Simulation summary

Tl<sub>3</sub>Mn<sub>3</sub>B<sub>2</sub>O<sub>9</sub> (space group P321) / the learned potential PET-OMATPES, at its own relaxed structure and not DFT's / volume in a learned potential, at its own relaxed structure 13.85 Å³ per atom / formation energy in a learned potential, at its own relaxed structures -1.822 eV per atom / energy above rivals in a learned potential, at its own relaxed structures 100 meV per atom
huntite CaMg<sub>3</sub>(CO<sub>3</sub>)<sub>4</sub> / DFT-PBE / volume 10.5 Å³/atom; vs experiment: volume = 10.20 Å³/atom (diffraction)